ZnTi2N3 in R3m; DFT-r2SCAN; density 5.51 g/cm³; energy above competing phases 62 meV/atom; cohesive energy 5.50 eV/atom; states at Fermi level 0.31 per eV per atom
Ca<sub>2</sub>Y<sub>6</sub>SbSe<sub>7</sub> in R-3m, #166; r2SCAN, from the optical spectrum; plasma energy of the free electrons 2.97 eV
Ga<sub>2</sub>GeAs in P-4m2, #115; DFT-r2SCAN; shear modulus 29 GPa; Young's modulus 76 GPa
Cu2TiO4 in I41/amd, temperature: 300; Boltzmann equation in r2SCAN+U; mean width of the phonons, as a share of their frequency, at 300 K by the Boltzmann equation in r2SCAN+U 1.59 %; share of the lattice thermal conductivity that is tunnelling between modes at 300 K by the Boltzmann equation in r2SCAN+U 4.01 %
Tb<sub>5</sub>BS<sub>4</sub> in I4/m, #87; r2SCAN+rVV10; shear modulus 66 GPa; Young's modulus 162 GPa
CdInAsS in R3m, #160; r2SCAN's bands fitted to HSE06's (with spin-orbit coupling); band gap of the bands used, in HSE06 with spin-orbit coupling 0.88 eV
CaSb<sub>2</sub>S<sub>4</sub> in C2/m, #12; r2SCAN+rVV10; volume 28.4 Å³ per atom
FePdPtScO6 in Cccm; r2SCAN+U; formation energy -1.73 eV per atom
CuCo3O7 in P-1; DFT-r2SCAN; shear modulus 119 GPa; Young's modulus 303 GPa
TmCoC2 in Amm2; DFT-r2SCAN; bulk modulus 190 GPa
Ru<sub>2</sub>Ir in P6<sub>3</sub>/mmc, #194; DFT-PBEsol; formation energy 0.03 eV per atom
VNiAs in Pnma; DFT-r2SCAN; share of sunlight that a flat surface absorbs 47 %; transmittance of daylight through a film 200 nm thick 0.00 %; plasmonic quality −ε1/ε2 at 555 nm 0.00; reflectance at 555 nm 50 %
scheelite-type PbWO<sub>4</sub> in I4<sub>1</sub>/a, #88; r2SCANh; volume 15.0 Å³ per atom [experiment: volume = 14.99 Å³/atom (290 K, diffraction)]
delafossite CuRhO<sub>2</sub> in R-3m, #166; r2SCANh; theoretical least direct gap 2.52 eV; density 7.10 g/cm³; energy above competing phases -58 meV/atom
Sc<sub>5</sub>MoTcC<sub>7</sub> in Amm2, #38; DFT-PBEsol; volume 12.1 Å³ per atom
Li2Pt3 in P63/mmc; DFT-r2SCAN; volume 14.1 Å³ per atom